Computed values

Formula & Space group & System & Functional & Remark & Result & experiment \\
\hline
TiRhZn & P4mm & - & PET-OMat-S (machine-learned potential) & - & lowest zone-centre optic mode frequency (negative when imaginary) 89.90 cm⁻¹ & - \\
Tl3VSe2S2 & Fmm2 & - & r2SCAN+SOC & - & cell volume per atom 28 Å^3/atom & - \\
Al$_3$NP$_2$ & P3m1 & - & r²SCAN & - & electron effective mass m* 0.21 m_e & - \\
Ru$_3$Pt$_2$Ni & P4/mmm & (100) in-plane biaxial strain of +0.75% & SCAN & - & calculated energy band gap 0.0 eV & - \\
CaInSCl & R3m & - & optPBE-vdW & without LO-TO splitting & highest-frequency Γ mode without LO–TO splitting 254 cm⁻¹ & - \\
InCdBiBr$_2$Cl$_4$ & C2 & - & GGA-PBEsol & - & E$_f$ -1.0 eV atom⁻¹ & - \\
MgCd3Se4 & P3m1 & - & r²SCAN & - & cell volume per atom 28 Å^3/atom & - \\
Cd$_3$BeS$_2$Te$_2$ & P3m1 & under 6 GPa & HSE & - & calculated smallest direct gap 0.984 eV & - \\
Cs$_2$Cd$_2$OSe$_2$ & C2/m & - & r2SCAN+D3(BJ) & - & average ε$_∞$ 4.612; static refractive index n(0) averaged over directions 2.148 & - \\
CdYSn2 & P4/mmm & - & r²SCAN & - & calculated energy band gap 0.0 eV & - \\
Ru4PdSi5 & P4/mmm & - & PET-MAD-S 1.6 (machine-learned potential) & - & G$_H$ 81.11 GPa; E$_{VRH}$ 215.4 GPa; elastic stiffness c11 344.7 GPa; elastic stiffness c12 108.1 GPa; elastic stiffness c13 172.0 GPa; elastic stiffness c33 280.5 GPa & - \\
Li3CeBi2 & P-3m1 & - & PET-OMat-S (machine-learned potential) & - & lowest zone-centre optic mode frequency (negative when imaginary) 61.53 cm⁻¹ & - \\
BaLaSi$_2$Ge$_2$ & P$\bar{3}$m1 & - & PET-OMat-S (machine-learned potential) & - & G$_H$ 21.33 GPa; E$_{VRH}$ 56.29 GPa; elastic stiffness c11 76.84 GPa; elastic stiffness c12 48.65 GPa; elastic stiffness c13 35.66 GPa; elastic stiffness c33 75.12 GPa & - \\
Ca4Sc6O13 & I-43m & - & HSE12s & - & K$_0$ 79 GPa & - \\
Ti$_2$NiAu & P4mm & (100) in-plane biaxial strain of -1.2% & r²SCAN & - & lattice constant c 5.953 Å; crystallographic density D$_x$ 9.752 g/cm3; average distance from each atom to its closest neighbor 2.614 Å; minimum distance from Ti to its nearest neighbors 2.526 Å; maximum distance from Ti to its first-shell neighbors 3.214 Å; perpendicular strain ε$_⊥$ along the (100) normal 1.527 % & - \\
MoRu$_3$Co$_2$ & P$\bar{6}$m2 & - & LDA & - & electronic density of states near the Fermi level (within about 0.2 eV) 1.177 states/eV per atom; electron spin polarization in an energy window around E$_F$ 0.74 %; maximum atom-resolved spin moment 1.030 μB & - \\
SbNbO4 & P21/c & - & GGA-PBEsol & - & E$_f$ -2.1 eV atom⁻¹ & - \\
Ga$_2$Al$_3$P$_4$As & Imm2 & - & LDA & doubtful & electron effective mass m* 0.36 m_e & - \\
GaAlO$_3$ & R3m & under 1.5 GPa & M06-2X & - & calculated smallest direct gap 8.101 eV & GaAlO3 (alloy, R-3c): band gap = 6.45 eV (film, XPS energy-loss onset) \\
Ga2MoWO8F2 & P-4m2 & - & HSE & - & E$_f$ -2.1 eV atom⁻¹ & - \\
Cu$_3$O & P$\bar{3}$1m & under 12 GPa & LDA (VWN) & - & calculated energy band gap 0.0 eV & - \\
IF$_3$ & Cmc2$_1$ & under 4 GPa & rVV10 & - & lowest zone-centre optic mode frequency (negative when imaginary) 45.31 cm⁻¹ & - \\
Ti$_2$CrN & P$\bar{3}$m1 & - & GGA-PBEsol & - & K$_0$ 156 GPa & - \\
ordered ZnSe$_{0.625}$Te$_{0.375}$ & P3m1 & - & GGA-PBEsol & - & E$_f$ -0.5 eV atom⁻¹ & - \\
Ag$_2$PbI$_4$ & C2/m & - & r²SCAN & - & electron effective mass m* 0.38 m_e & - \\
FrCsAgScCl$_6$ & F$\bar{4}$3m & - & HSE06+BSE & - & ground-state direct-exciton binding energy 1.111 eV; optical gap (lowest bright exciton) 3.918 eV; n at 589 nm including e–h interaction 1.913 & - \\
BiAsOS$_2$ & Ima2 & - & GGA-PBEsol & doubtful & average nearest-neighbor distance at the 2-coordinate As site 2.037 Å & - \\
Li$_2$TlGaS$_4$ & I$\bar{4}$ & - & GGA-PBEsol & - & electron effective mass m* 0.33 m_e & - \\
Ir$_2$Rh$_3$Al$_5$ & P4/mmm & - & HSE & doubtful: it includes the strain energy of another functional's geometry & E$_f$ -1.3 eV atom⁻¹ & - \\
Ga2AlSb3 & Cm & - & r²SCAN & - & cell volume per atom 29 Å^3/atom & - \\
ZnTe & - & [110]–[001] shear strain: +3% & HSE & - & calculated energy band gap 2.1 eV & unstrained ZnTe (cubic, F-43m): band gap = 2.26 eV (300 K) \\
CaAu$_2$Se$_2$ & P$\bar{3}$m1 & keeping the CaAg$_2$Se$_2$ lattice & vdW-DF-C09 & - & lowest zone-centre optic mode frequency (negative when imaginary) -32.01 cm⁻¹ & - \\